DFT results

With HSE06, we obtain for AlPO4 (aluminium orthophosphate) (space group R-3m) a calculated min. direct gap of 7.07 eV. Calculations on Hf2PtAl3 (space group P6_3/mmc) with r²SCAN (remark: the magnetic order is undecided) yield a maximum local magnetic moment of 0.17 μ_B, a magnetisation μ_0M of 0.07 T, a Fermi-level spin polarization magnitude of 11 % and a lowest energy among non-FM spin configurations, referenced to FM of 1 meV per magnetic atom. With r2SCAN+rVV10, we obtain for CrF3 (chromic fluoride) (space group I4_132) a maximum local magnetic moment of 2.41 μ_B, a magnetisation μ_0M of 0.49 T and a lowest energy among non-FM spin configurations, referenced to FM of 3 meV per magnetic atom. Measurements on CrF3 (rhombohedral VF3 type, R-3c) find an ordered moment of 3 μB (for Cr, neutron diffraction). With HSE06, we obtain for Cs3ZnBr5 (space group I4/mcm) a calculated min. direct gap of 5.08 eV. Calculations on MnGeN2 (manganese germanium nitride) (space group Pna2_1) with PBEsol yield a cell volume per atom of 11.5 Å3/atom. With r2SCAN+U, we obtain for CoFeTa4O12 (space group Cmmm) a calculated band-gap energy of 1.92 eV. With r²SCAN, we obtain for TiCd (space group P4/mmm) a maximum local magnetic moment of 0.98 μ_B, a magnetisation μ_0M of 0.38 T, a Fermi-level spin polarization magnitude of 28 % and a lowest energy among non-FM spin configurations, referenced to FM of 0.0 meV per magnetic atom. With r2SCANh, we obtain for Na3ScO2(N3)2 (space group R-3m) a calculated min. direct gap of 5.06 eV, a ρ_calc of 2.60 g/cm³ and a ΔE vs. competing phases of 42 meV/atom. Calculations on NaEuYF6 (space group P3) with r2SCAN+U, with Eu²⁺ and U = 5 eV yield a position of the lowest unoccupied 4f level (r2SCAN+U) of 15.7 eV and an uppermost filled 4f level position calculated with r2SCAN + Hubbard U of 4.8 eV. Calculations on LiZnBO3 (space group P-6) with r²SCAN yield a formation energy per atom of -2.24 eV/atom. With r²SCAN, we obtain for Na6Mg7 (space group P6/mmm) (treated as non-magnetic) a ρ_calc of 1.34 g/cm³, a cohesive energy of the solid of 1.25 eV/atom and a DOS at the Fermi level of 0.477 per eV per atom. Calculations on chalcopyrite ZnGeAs2 (space group I-42d) with HSE06 yield a calculated min. direct gap of 0.87 eV. When ZnGeAs2 (I-42d) is measured, the band gap is 1.15 eV. Calculations on HgVCl3 (space group Cmcm) with r2SCAN+U+rVV10 yield a cell volume per atom of 26.0 Å3/atom. Calculations on Y6PoO12 (space group R-3) with r²SCAN yield a magnetization M of 0.00 μB per atom. Calculations on stibivanite-2M (VSb2O5) with r2SCAN+U yield a maximum local magnetic moment of 0.70 μ_B, a magnetisation μ_0M of 0.00 T and a lowest energy among non-FM spin configurations, referenced to FM of -4 meV per magnetic atom. Calculations on RbNbBr3 (space group P6_3/mmc) with PBE yield a magnetization M of 0.00 μB per atom. With r²SCAN, we obtain for FeGeP (space group Pmn2_1) a cell volume per atom of 14.0 Å3/atom. With r²SCAN, we obtain for BaPbTeO6 (space group P-6c2) a cell volume per atom of 16.6 Å3/atom. Calculations on Mo3B2C (space group Cmmm) with r²SCAN yield a bulk modulus B of 328 GPa. With r2SCAN+U, we obtain for perovskite sodium iron trifluoride a cell volume per atom of 12.1 Å3/atom. Experimentally, NaFeF3 (Cmcm) has a volume of 11.95 Å³/atom (300 K, diffraction). With r²SCAN, we obtain for MgFeF6 (space group P42nm) a ρ_calc of 3.31 g/cm³, a ΔE vs. competing phases of 41 meV/atom and a cohesive energy of the solid of 4.23 eV/atom. With r²SCAN, we obtain for Lu2HfRe5Al (space group C2/c) a magnetization M of 0.00 μB per atom. With PBE, we obtain for Gd3ScS6 (space group Pmn2_1) a formation energy per atom of -2.03 eV/atom. With r2SCAN+rVV10, we obtain for RbSnBr3 (rubidium tin tribromide) (space group Cmcm) a first-step mass loss due to Br release of 27.0 %.